Within vdW-DF2, monoclinic Al2La2TeSe3 (Pm, no. 6) is found to have an atomic volume of 29 Å3/atom. Within DFT (LDA), hexagonal Xe (P63/mmc, no. 194) is found to have an atomic volume of 50 Å3/atom. Within DFT (r2SCAN), rhombohedral Sr2SSe (R-3m, no. 166) is found to have an atomic volume of 29 Å3/atom. tetragonal Bi2Sr2Ba2O (I4/mmm, no. 139) was studied in AM05, where its atomic volume equals 34 Å3/atom. Within BEEF-vdW, monoclinic Sc2Te3 (C2/c, no. 15) (2 GPa) is found to have an atomic volume of 29 Å3/atom. Experimentally, Sc2Te3 (Fddd) at ambient pressure has a volume of 29.41 Å³/atom (298 K, diffraction). Within DFT-PBEsol, orthorhombic Ti2GeSi2 (Immm, no. 71) is found to have an atomic volume of 15 Å3/atom. hcp Sc (P63/mmc, no. 194) was studied in PET-OMAD-S (machine-learned potential), where its atomic volume equals 24 Å3/atom. When it is measured, the volume is 25.00 Å³/atom (diffraction). Within SevenNet-l3i5 (machine-learned potential), tetragonal In2ZnTi3 (P4/mmm, no. 123) is found to have an atomic volume of 18 Å3/atom. Within SevenNet-0 (machine-learned potential), cubic Mo2TaHf (Fm-3m, no. 225) is found to have an atomic volume of 18 Å3/atom. monoclinic Na2H2ClF3 (Pm, no. 6) (ε_biax = +3% in the (001) plane) was studied in MACE-MPA-0 (machine-learned potential), where its atomic volume equals 16 Å3/atom. Within PET-MAD-S 1.6 (machine-learned potential), rhombohedral HgMgNa2F6 (R3, no. 146) is found to have an atomic volume of 13 Å3/atom. rhombohedral Nb2ZrSi2C5 (R3m, no. 160) was studied in DFT-PBEsol, where its atomic volume equals 13 Å3/atom.